Al1 Co1 Cu2 [Pmmm] by SevenNet-l3i5 (machine-learned potential) => average volume per atom 11.9 A^3/atom
In2 Pd1 [Fm-3m] by TM => average volume per atom 21.4 A^3/atom
Cd2 Ge1 Sc1 [P4/mmm] by r2SCAN => average volume per atom 19.9 A^3/atom
Cl1 N1 Sr1 Zn1 [Cm] by PET-MAD-S 1.6+D3(BJ) (machine-learned potential) => average volume per atom 17.7 A^3/atom
Ga5 N3 P2 [R3m] by PBEsol => average volume per atom 14.6 A^3/atom
Mg3 Sn1 Zn2 [P4/mmm] by HISS => average volume per atom 19.8 A^3/atom
ordered SnS1.5Se0.5 [Ima2], -2% biaxial strain parallel to (001) by LDA => average volume per atom 22.5 A^3/atom
Be1 Se1 Te1 Zn1 [R3m], [1-100] axis strained uniaxially by +1.5% by r2SCAN => average volume per atom 22.9 A^3/atom
Ba6 S5 Te1 [C2/m] by B1WC => average volume per atom 33.3 A^3/atom
Ac1 Na1 Pb2 S4 [I4/mmm] by r2SCAN+rVV10 => average volume per atom 26.4 A^3/atom
w-BAs by r2SCAN-L => average volume per atom 13.8 A^3/atom; vs experiment: BAs (F-43m): volume = 13.63 Å³/atom (diffraction)
Ag1 Cu1 V3 [I4mm] by PET-OMat-S (machine-learned potential) => average volume per atom 14.0 A^3/atom
Cd1 Mg3 S2 Te2 [Cmm2] by PBEsol => average volume per atom 27.9 A^3/atom
Cr3 Sb8 W1 [P422], -2.4% biaxial strain parallel to (110) by r2SCAN => average volume per atom 21.1 A^3/atom
Ag1 Mg3 Ru2 [P4/mmm] by SevenNet-l3i5 (machine-learned potential) => average volume per atom 16.3 A^3/atom
Bi2 S3 [P2_1/c] by PET-OMat-S+D3(BJ) (machine-learned potential) => average volume per atom 24.7 A^3/atom; vs experiment: Bi2 S3 (Pnma): volume = 25.35 Å³/atom (diffraction)
zinc-blende ZnSe [F-43m] by PET-OMat-S (machine-learned potential) => average volume per atom 23.6 A^3/atom; vs experiment: volume = 22.55 Å³/atom (diffraction)
Re3 S2 Se1 Te3 [Cm], pressure: 6 GPa by HSE06+D3(BJ) => average volume per atom 18.5 A^3/atom
alpha-GaN by LAK => average volume per atom 11.8 A^3/atom; vs experiment: volume = 11.52 Å³/atom (diffraction)
Be2 Cd1 Se3 [Cc] by MACE-MPA-0 (machine-learned potential) => average volume per atom 21.0 A^3/atom
Ni2 Rh1 Sc3 [P4/mmm] by r2SCAN+rVV10 => average volume per atom 15.8 A^3/atom
Mg3 Pd2 Pt1 [P4/mmm] by MS-PBEl => average volume per atom 15.7 A^3/atom
In1 Mg5 [P-62m] by optB86b-vdW => average volume per atom 22.6 A^3/atom
Ag1 Cu2 Zn1 [P4mm] by vdW-DF2 => average volume per atom 15.7 A^3/atom